DFT results

Q: What does HSE06 hybrid DFT give for Y8GeTe3S3 (space group No. 166)?
A: The theoretical band gap Eg is 0.00 eV.

Q: What does r2SCAN+rVV10 give for LaZrSb (space group No. 139)?
A: The theoretical band gap Eg is 0.00 eV.

Task: estimate the HSE06 hybrid DFT result for C10H14CoN8O2 (space group No. 12).
Answer: theoretical band gap Eg 4.30 eV

Task: estimate the HSE06 hybrid DFT result for Na6ZnSi2 (space group C2/m).
Answer: theoretical band gap Eg 0.26 eV

Q: What does HSE06 hybrid DFT give for Pt4GaSb (space group P4/mmm)?
A: The theoretical band gap Eg is 0.00 eV.

Task: estimate the r2SCAN+rVV10 result for Cs3LaBi2Te6 (space group C2/m).
Answer: theoretical band gap Eg 2.13 eV

Task: estimate the HSE06 hybrid DFT result for C5H4N4O (space group No. 15).
Answer: theoretical band gap Eg 3.91 eV

Q: What does HSE06 hybrid DFT give for K3Ho2ErSe6 (space group No. 12) (remark: 4f levels left out)?
A: The theoretical band gap Eg is 2.73 eV.

Task: estimate the HSE06 hybrid DFT result for CsKZrSe3 (space group No. 15).
Answer: theoretical band gap Eg 2.40 eV

Task: estimate the GW (G₀W₀@r2SCAN) result for Zn2HfO4 (space group No. 12).
Answer: theoretical band gap Eg 5.12 eV

Task: estimate the HSE06 hybrid DFT result for Sc3Ru3As2P (space group P-62m).
Answer: theoretical band gap Eg 0.00 eV

Task: estimate the HSE06 hybrid DFT result for CdZnSe2 (space group No. 8).
Answer: theoretical band gap Eg 1.85 eV
Experiment gives CdZnSe2 (alloy, F-43m) a band gap of 2.1 eV (experimental value quoted from Adachi's 2009 compilation).

Task: estimate the r2SCAN+U result for cotunnite-type MnF2 (space group Pnma).
Answer: theoretical band gap Eg 4.33 eV
When MnF2 (rutile, P42/mnm) is measured, the band gap is 9.0 eV.

Q: What does HSE06 hybrid DFT give for Tl3ScPu2Te6 (space group No. 12)?
A: The theoretical band gap Eg is 1.16 eV.

Q: What does HSE06 hybrid DFT give for γ-InSe (space group R3m)?
A: The theoretical band gap Eg is 1.15 eV.
Experimentally, it has a band gap of 1.26 eV (γ, single crystal, 300 K, direct).

Q: What does GW (G₀W₀@HSE06) give for NbWO5 (space group No. 15)?
A: The theoretical band gap Eg is 1.37 eV.